DFT results

| crystal | symmetry | case | functional | remark | result | experimental value |
|---|---|---|---|---|---|---|
| rhombohedral GeN4Si2 | R3m | - | TPSS | - | mean electron effective mass 0.36 m_e | - |
| rhombohedral CdCs2O6Se2 | R-3m | - | SevenNet-0+D3(BJ) (machine-learned potential) | - | formation energy -1.37 eV/atom | - |
| cubic FeNi | Pm-3m | cell parameters taken from FePd | GGA-PBEsol | - | density of states within about 0.2 eV of the Fermi level 1.824 states/eV per atom; mean Fermi velocity 2.260 10⁵ m/s; spin polarisation near the Fermi level -80.74 %; largest spin moment on one atom 2.983 μB | unstrained FeNi (alloy, Fm-3m): ordered moment = 2.6 μB (for Fe, neutron diffuse scattering) |
| orthorhombic AgBr2F3Na4 | Immm | uniaxial strain ∥ [010]: +1% | PET-MAD-S 1.6+D3(BJ) (machine-learned potential) | - | energy relative to the unstrained cell 0.322 meV/atom; uniaxial stress, positive in tension 0.567 GPa | - |
| orthorhombic Ba2O9SrTi3 | Amm2 | - | GGA-PBE | - | mean electron effective mass 0.65 m_e | - |
| rhombohedral KO3Pd2 | R-3m | +0.5% isotropic strain within the (0001) plane | GGA-PBE | - | lattice constant a 6.260 Å; lattice constant c 18.49 Å; density 4.762 g/cm³; mean distance to the nearest neighbour 2.165 Å; shortest distance from K to its first shell of neighbours 2.698 Å; longest distance from K to its first shell of neighbours 2.827 Å | unstrained KO3Pd2 (R-3m): a = 6.073, c = 18.777 Å (293 K, diffraction) |
| rhombohedral ordered Al0.2Sc0.8N | R-3m | +2% isotropic strain within the (0001) plane | GGA-PBEsol | doubtful: the gap is so narrow that the bands may be crossed or inverted | computed smallest direct gap 1.270 eV | - |
| tetragonal Co2Fe3Ni | P4/mmm | - | r²SCAN | - | density of states within about 0.2 eV of the Fermi level 0.801 states/eV per atom; spin polarisation near the Fermi level -66.23 %; largest spin moment on one atom 3.001 μB | - |
| monoclinic AlBGa2N4 | Cm | - | rVV10 | without LO-TO splitting | highest zone-center phonon frequency 1158 cm-1 | - |
| tetragonal O6PtSr2V | P4/mmm | - | PET-OMat-S (machine-learned potential) | - | shear modulus (Hill average) 76.05 GPa; Young's modulus (Hill average) 197.8 GPa; elastic constant C11 262.1 GPa; elastic constant C12 108.7 GPa; elastic constant C13 96.72 GPa; elastic constant C33 373.5 GPa | - |
| monoclinic CoRh7Sm5Sn15 | Pm | - | GGA-PBE | - | lattice constant a 7.307 Å; lattice constant b 4.466 Å; lattice constant c 18.64 Å; β of the conventional cell 90.00 ° | - |
| ordered W0.5Mo0.5Te2 | - | 2D slab | HSE | - | ionization energy 5.11 eV | - |
| w-boron nitride | - | +2.4% (0001) biaxial strain, out-of-plane dimension fixed | PBE+D4 | - | energy relative to the unstrained cell 21.41 meV/atom; mean in-plane stress, positive in tension 23.39 GPa | - |
| LiNiO2 | P4/mmm | - | GGA-PBE | - | density of states within about 0.4 eV of the Fermi level 0.701 states/eV per atom; spin polarisation near the Fermi level -15.83 %; largest spin moment on one atom 0.244 μB; energy relative to the R-3m order 145.6 meV/atom | - |
| rhombohedral zinc germanium dinitride | R3m | -0.8% isotropic strain within the (0001) plane | LDA | - | energy relative to the unstrained cell 1.839 meV/atom; mean in-plane stress, positive in tension -3.177 GPa | - |
| Pd | Im-3m | - | MACE-MPA-0 (machine-learned potential) | doubtful: the cell is unstable against strain in DFT | elastic constant C11 130.2 GPa; elastic constant C12 148.4 GPa; elastic constant C44 93.22 GPa | - |